Simulation summary

formula	symmetry	system	method	remark	highest Γ-point phonon frequency [cm^-1]	measured
monoclinic Pt3TeS5	Cm, monoclinic	ε_[010] = -3%, uniaxial	rVV10	without LO-TO splitting	331	-
tetragonal Al2CaTe4	I422, tetragonal	-	rev-vdW-DF2	without LO-TO splitting	344	-
wurtzite indium arsenide	-	ε_[0001] = +1.6%, uniaxial	GFN1-xTB (tight binding)	without LO-TO splitting	230	InAs (P63mc): highest zone-centre phonon = 217.2 cm⁻¹ (nanostructure, 78 K, Raman scattering)
tetragonal AlSr3O4F	I4/mcm, tetragonal	-	r²SCAN	without LO-TO splitting	747	-
hcp indium	-	-	HISS	without LO-TO splitting	116	-
trigonal Ag2CaBaAs2	P-3m1, trigonal	-	PET-MAD-S 1.6 (machine-learned potential)	without LO-TO splitting	196	-
SnZr3	I4/mmm	-	HSE	without LO-TO splitting	209	-
orthorhombic ZnCdGeO4	Imma, orthorhombic	-	r²SCAN	without LO-TO splitting	646	-
rhombohedral Sn9Si	R3m, rhombohedral	+3% biaxial strain in (0001), no Poisson relaxation	PET-MAD-S 1.6 (machine-learned potential)	without LO-TO splitting	300	-
B3P2Sb	P3m1	-	r²SCAN	without LO-TO splitting	806	-
GeAs2	Pa-3	-	r²SCAN	without LO-TO splitting	258	-
cubic Zr3MgP	Pm-3m, cubic	-	MACE-MPA-0 (machine-learned potential)	without LO-TO splitting	465	-
orthorhombic Hg3CdSe2Te2	Cmm2, orthorhombic	-	GGA-PBEsol	without LO-TO splitting	172	-
orthorhombic HfCu2Rb2S4	C222, orthorhombic	ε_[001] = +1.5%, uniaxial	GGA-PBEsol	without LO-TO splitting	382	-
rock-salt yttrium nitride	Fm-3m, cubic	biaxial ε∥ = +0.5%, (001) plane	PET-OMAD-S (machine-learned potential)	without LO-TO splitting	247	-
Be4IrGa	F-43m	-	PET-OMAD-S (machine-learned potential)	without LO-TO splitting	768	-